1. NbSe2Br2 (#12), +2.4% equibiaxial strain in (001): PBE+D3(BJ) (remark: doubtful) directionally averaged hole effective mass (harmonic mean) 1.519 mₑ
2. Ta2ScLaO8 (#5): PBE (remark: doubtful) directionally averaged hole effective mass (harmonic mean) 2.422 mₑ
3. Nb5Ta3N8 (#156), -2.4% equibiaxial strain in (0001): r2SCAN lattice constant a 2.877 Å, c-axis lattice parameter 23.26 Å, crystallographic density Dx 11.15 g/cm^3, average nearest-neighbor distance 2.205 Å, shortest bond length from Ta to its first coordination sphere 2.201 Å, distance from tantalum to the furthest atom in its first coordination sphere 2.210 Å
4. ferroelectric NbLiO3: LDA V/N 10.2 Å^3/atom [experiment: volume = 10.55 Å³/atom (diffraction)]
5. alpha′-InAg3: LDA (remark: doubtful) mean carrier speed at the Fermi energy 12.14 10⁵ m/s
6. GeSi2O6 (#21), -1.6% equibiaxial strain in (001): r2SCAN V/N 14.3 Å^3/atom
7. CuSe (#186): HSE06 calculated band-gap energy 0.00 eV
8. TlAsF6 (#148), with the lattice vectors of KAsF6: r2SCAN average nearest-neighbor distance 1.883 Å, average distance from the Tl site to its 12 nearest neighbors 2.916 Å